Computed values

zinc-blende gallium antimonide [F-43m], +2% (001) biaxial strain, out-of-plane dimension fixed
functional: GGA-PBE
remark: without LO-TO splitting
top zone-centre optical mode: 208 1/cm
experiment: unstrained GaSb (zinc blende, F-43m): highest zone-centre phonon = 225.6 cm⁻¹ (Raman scattering)

rock-salt titanium carbide [Fm-3m], pressurized to 6 GPa
functional: MEAM (force field)
remark: without LO-TO splitting
top zone-centre optical mode: 690 1/cm

LaLiSi [P63/mmc]
functional: GGA-PBEsol
remark: without LO-TO splitting
top zone-centre optical mode: 428 1/cm

K4CdSb2 [R-3m]
functional: PET-MAD-S 1.6 (machine-learned potential)
remark: without LO-TO splitting
top zone-centre optical mode: 220 1/cm